Computed values

Q: What does r2SCAN+rVV10 give for P [I4/mcm, tetragonal]?
A: The calculated band gap is 0.00 eV.
In experiments on P (black phosphorus, Cmce), the band gap is 0.3 eV (bulk).

Task: estimate the optB86b-vdW result for SbSeCl [R-3m].
Answer: calculated band gap 0.82 eV

Task: estimate the r2SCAN+rVV10 result for RbTaOF$_4$ [C2/m, monoclinic].
Answer: calculated band gap 4.90 eV

Q: What does GW (G0W0@r2SCAN) give for ZrNCl [R-3m] (start: r²SCAN)?
A: The calculated band gap is 2.92 eV.
In the lab, it shows a band gap of 2.5 eV.

Task: estimate the HSE result for LuCu$_3$S$_3$ [R$\bar{3}$, rhombohedral].
Answer: calculated band gap 2.49 eV
Experiment gives LuCu3S3 (trigonal, P-3) a band gap of 1.5 eV (thermal gap from conductivity).

Q: What does HSE give for AgCuSe [Cmcm, orthorhombic]?
A: The calculated band gap is 0.68 eV.

Q: What does HSE give for KAcTe$_2$ [Fm$\bar{3}$m, cubic]?
A: The calculated band gap is 1.44 eV.

Q: What does GW (G0W0@r2SCAN) give for Ca$_3$PdBr$_4$ [P$\bar{3}$m1, trigonal] (start: r²SCAN)?
A: The calculated band gap is 1.79 eV.